- CoPdNi (P-3m1), Zn_Co center, doped with 25% zinc: DFT (PBEsol) lattice constant a 2.609 Å, lattice constant c 12.40 Å, mean distance from the doped site to its 12 nearest neighbours 2.591 Å, change in volume per atom 1.596 %
- molybdenum monocarbide (MoC) (P6_3/mmc), (10-10) surface plane, 10.0 Å thick: DFT (PBE) surface energy 2.20 J/m²
- silver diphosphide (AgP2) (P2_1/c), (0 0 1) surface plane, 14.2 Å thick: DFT (PBE) ionization potential 5.17 eV
- CdCl2-type cobalt chloride, two-dimensional crystal, number of layers: 4: PBE+U largest spin moment on one atom 2.654 μB
- 1T-vanadium ditelluride (P-3m1), two-dimensional crystal, thickness 1 layer: vdW-DF-C09 density of states within about 0.2 eV of the Fermi level 0.732 states/eV per atom, spin polarisation near the Fermi level 34.29 %, largest spin moment on one atom 1.081 μB
- rock-salt RbH (Fm-3m), (110) surface, 12.6 Å film: DFT (PBEsol) computed band gap 2.32 eV [experimental value: bulk RbH (Fm-3m): optical gap 4.91 eV (at an unstated temperature, by optical transmission)]
- Ga2Al3As4Sb (R3m), (11-20) surface, 8.2 Å film: PBE+D3 ionization potential 4.93 eV
- Ga7AlSb3As5 (Pm): DFT (PBEsol) mean distance from Sb to its 4 nearest neighbours 2.611 Å